Computed values

Ba2InSbTe5 (Pnma) by HSE06 => calculated smallest valence-to-conduction band separation at the same k-point 1.38 eV, calculated Eg^SOC 1.17 eV
(101)-oriented Y5Ir4Ge10 surface (No. 127) by r2SCAN => electron work function 4.0 eV
Zn5SeS4 (No. 82) by G0W0 with spin-orbit coupling => calculated band gap Eg 3.5 eV
TlLaF4 (Pnma), (001) surface by r2SCAN => ionization energy 6.4 eV
SrAs2O6 (No. 162) by r2SCAN+rVV10 => compression modulus 130 GPa
Ba2Ga (I4/mmm) by r2SCAN with the coupling to phonons => r2SCAN electronic specific heat coefficient γ, including any spin-orbit correction 6.50 mJ/(mol K²)
NaGe2N3 (Cmc21), wavelength: 355, thickness: 2000, diameter: 50, bias: 3, gap: HSE06, bands: semilocal by a photodiode's simulation (drift-diffusion, with HSE06's gap and AMSET on r2SCAN's bands) (remark: for evenly absorbed light, since the calculation absorbs none) => bandwidth (BW) as a photodiode 1.47 GHz, saturation current density J_sat 238.8 A/cm²
Rb2NaMoCl6 (No. 225) by HSE06 => birefringence at 193 nm from the HSE06 band structure 0.030, HSE06 refractive index at 193 nm 1.93
Ca3GaAs3 (No. 62) by derived from first-order quasi-harmonic phonons in HSE06 (with r2SCAN's k-mesh correction) => thermoelastic relaxation strength at 300 K (HSE06) 17.38 parts per thousand
Cu8In (No. 139) by r2SCAN => cell volume per atom 13 Å^3/atom
MgBeGe2As4 (I-4) by B3LYP => formation energy from the elements -0.3 eV atom⁻¹
(112)-oriented BaZn2O3 surface (No. 71) by PBEsol => γ_surf 0.9 J m-2
Mg3Ir (No. 194) by r2SCAN => D_calc 6.01 g/cm3, decomposition energy ΔEd (compound minus competing phases) 16 meV atom⁻¹, cohesive energy of the solid 3.40 eV atom⁻¹, N(EF) 0.35 per eV per atom
BaV8O16 (No. 2) by r2SCAN+U (remark: the magnetic order is undecided) => net spin moment 0.4 μ_B/atom
WMn3B4 (No. 6) by r2SCAN+DMFT at 600 K with a fixed double counting, paramagnetic, with an assumed rate for phonons => DMFT resistivity at 600 K 105 μΩ·cm, S(600 K) from paramagnetic DMFT 6 μV/K
CaBe2As2 (No. 164) by DD-r2SCANH with spin-orbit coupling => energy by which the lowest direct gap exceeds the band gap with the DD-r2SCANH functional 0.81 eV
(111)-oriented orthorhombic zinc monoantimonide surface (No. 61) by r2SCAN => γ_surf 0.4 J m-2
SrCdSi2P4 (No. 82) by r2SCANh => cell volume per atom 22 Å^3/atom
Ca3MoO6 (No. 14) by r2SCAN => calculated Kane parameter Ep for the transition across the lowest direct bandgap 0.20 eV
Zr6ZnTe2 (No. 189) by phonons alone in r2SCAN, at 300 K => electron λ_mfp (300 K, r2SCAN) 5.1 nm
Ca2Ge3O8 (No. 12), temperature: 300, mass of: Ge, mass: 118.7 by Boltzmann equation in r2SCAN, with Ge's mass set to 118.7 => κl,avg (300 K, BTE, r2SCAN, mass of one element modified) 6.96 W m-1 K-1, largest principal value of the r2SCAN BTE lattice thermal conductivity tensor at 300 K with the mass of one element artificially altered 9.11 W m-1 K-1, lowest directional κL at 300 K (r2SCAN, phonon BTE, mass of one element altered) 5.70 W m-1 K-1, ratio of maximum to minimum directional lattice thermal conductivity at 300 K from the Boltzmann transport equation with r2SCAN and an altered atomic mass for one element 1.60, orientationally averaged lattice thermal conductivity κl at 300 K with monoisotopic elements and mass substitution on one species (Peierls–Boltzmann equation, r2SCAN) 7.05 W m-1 K-1, mean relative phonon linewidth at 300 K (BTE, r2SCAN, one element's mass changed) 2.57 %
Co2NbSn (Fm-3m) by r2SCAN => cell volume per atom 15 Å^3/atom; vs experiment: volume 14.56 Å³/atom (diffraction)
Hf2ZrN4 (No. 62) by the Bethe-Salpeter equation for an X-ray absorption spectrum (on r2SCAN's bands) (remark: at one of N's 4 sites) => Bethe–Salpeter N 1s photoabsorption cross section at the lowest-energy peak 0.99 Mb
La3BiTe2 (No. 65) by r2SCAN, for the best-conducting or the mean polarisation (remark: above a zero of ε1 at 1.33 eV that is too damped to count) => ħω_p of the lowest plasmon (most conductive polarisation or polarisation average) 10.40 eV